DFT results

DFT (LDA) predicts that HfZrS2Te2 [Cm] has a D(E) averaged from about 0.2 eV below to about 0.2 eV above EF of 0.131 states/eV per atom.

HISS gives a bcc vanadium(11-20) slab (10.7 Å film) a theoretical Eg of 0.0 eV. Experimentally, bulk V (Im-3m) has a band gap of 0 eV (a metal, no gap).

DFT-r2SCAN gives a VCoNi2Si5(010) slab [Imm2] (7.6 Å film) an E_surf of 1.8 J/m2.

DFT-HSE06 predicts that the (101) surface of TiBi4 [P4/mcc] (8.9 Å film) has a theoretical Eg of 0.0 eV.